DFT results

Mg₂CdZnTe₄ (Pmm2) by GW (G0W0 from HSE06) -> calculated smallest direct gap 2.861 eV
brownmillerite-type Sr₂In₂O₅, under uniaxial strain of +2% in the [001] direction by DFT-PBEsol -> calculated smallest direct gap 1.045 eV
SrZnO₂ (R3̄m), +2% equibiaxial strain in (101̄0) by DFT-HSE06 -> calculated smallest direct gap 4.362 eV [lab value: SrZnO2 (Pnma): band gap = 3.95 eV (nanostructure, optical absorption edge)]
BaMg2S3 (Immm) by GW (G0W0 from PBEsol) -> calculated smallest direct gap 3.602 eV
rutile-type ZrO2 (P42/mnm), +3% biaxial strain in the (001) plane by DFT-HSE06 -> calculated smallest direct gap 5.079 eV [lab value: unstrained ZrO2 (monoclinic, P21/c): smallest direct gap = 5.3 eV (electron energy loss spectroscopy)]
CuNbO₃ (C2/m), -3% equibiaxial strain in (100) by DFT-PBEsol -> calculated smallest direct gap 1.201 eV [lab value: unstrained CuNbO3 (C2/m): smallest direct gap = 2.09 eV (powder, diffuse reflectance)]
SrGeTeO6 (P312) by rMGGAC -> calculated smallest direct gap 4.617 eV
MgSb₂C₂ (P3̄m1) by DFT (LDA) (remark: doubtful: the gap is so narrow that the bands may be crossed or inverted) -> calculated smallest direct gap 1.748 eV